First-principles data

Cu4ZnV2O8 (P-4); r2SCAN+U; calculated energy band gap: 1.01 eV
α-MoTe2; HSE06, on the structure from r2SCAN+D4, of the electrons alone, at long wavelengths; birefringence at the HSE06 level: 1.426; index of refraction calculated with HSE06: 3.840; vs observed: size of the birefringence = 1.54 (roughly, negative, for light of 1,550 nm, by spectroscopic ellipsometry, on exfoliated multilayer flakes), refractive index = 4.9 (2H, single crystal, in the basal plane, 77 K, long-wavelength limit, n-type)